Computed values

We ran MACE-MPA-0 (machine-learned potential) on In2GaPSb2 [P3m1] and found that its volume per atom is 30.6 Å3/atom.
When RuPSe [P2₁/c] is calculated with PET-MAD-S 1.6 (machine-learned potential), the volume per atom is 16.5 Å3/atom.
In experiments on GeO2 (P42/mnm), the volume is 9.26 Å³/atom (diffraction). When GeO₂ [Ama2] is calculated with PET-OMat-S (machine-learned potential), the volume per atom is 17.0 Å3/atom.
We ran optB86b-vdW on Hf₂ZrS₂Se₄ [P3m1] and found that its volume per atom is 24.0 Å3/atom.
We ran Tersoff (force field) on Si₇C₅ [P31m] and found that its volume per atom is 11.5 Å3/atom.
When CaMg3Se4 [Cm] (-2.4% uniaxial strain along [010]) is calculated with vdW-DF3-opt1, the volume per atom is 27.8 Å3/atom.
When ZnK₃F₆ [P1̄] (-3% biaxial strain parallel to (001)) is calculated with r2SCAN, the volume per atom is 15.9 Å3/atom.
We ran GFN1-xTB (tight binding) on TiSi₅C₆ [R3] and found that its volume per atom is 11.4 Å3/atom.
We ran r2SCAN+D3(BJ) on RbNa2TaSe4 [I-42m] (at 8 GPa) and found that its volume per atom is 24.5 Å3/atom.
When Sn₃As₄ [P4̄3m] is calculated with PET-OMAD-S (machine-learned potential), the volume per atom is 27.0 Å3/atom.
When Nb3WS8 [R-3m] is calculated with rVV10, the volume per atom is 19.9 Å3/atom.
We ran PBEsol+D4 on In₂SSe₂ [Imm2] and found that its volume per atom is 26.5 Å3/atom.
When Li2ZnGeS2Se2 [C2] is calculated with r2SCAN, the volume per atom is 21.3 Å3/atom.
We ran HSE06 on ordered In₀.₈Ga₀.₂P₀.₈As₀.₂ [I4̄m2] and found that its volume per atom is 25.1 Å3/atom.
We ran PET-MAD-S 1.6 (machine-learned potential) on Ti₅TaC₃ [R3] and found that its volume per atom is 13.3 Å3/atom.
We ran r2SCAN on CdBi2Te2Se2 [C2] and found that its volume per atom is 32.1 Å3/atom.
When Ga₂ZrSi [P4/mmm] is calculated with MS-B86bl, the volume per atom is 16.8 Å3/atom.
When ordered Sc₀.₇₅Ga₀.₂₅N [Cmmm] is calculated with HSE06, the volume per atom is 10.9 Å3/atom.
As measured, Bi2Pd (I4/mmm) has a volume of 24.46 Å³/atom (diffraction). We ran HSE06 on Bi2Pd [C2/m] and found that its volume per atom is 24.6 Å3/atom.
When ordered Ga₀.₅Al₀.₂₅In₀.₂₅As₀.₇₅Sb₀.₂₅ [Cm] (+2% biaxial strain parallel to (100)) is calculated with PBEsol, the volume per atom is 26.2 Å3/atom.
We ran BEEF-vdW on WTi₂Ge₂Si₄ [C222] and found that its volume per atom is 14.5 Å3/atom.
We ran r2SCAN on BaCa5Ga2O2 [I4/mmm] and found that its volume per atom is 23.3 Å3/atom.
When AlCo₇ [Fm3̄m] (-0.75% strain applied along the [001] axis) is calculated with PBEsol, the volume per atom is 10.6 Å3/atom.
Measurements on unstrained BAs (F-43m) find a volume of 13.63 Å³/atom (diffraction). When cubic BAs [F4̄3m] (+1.6% strain applied along the [110] axis) is calculated with LDA, the volume per atom is 13.5 Å3/atom.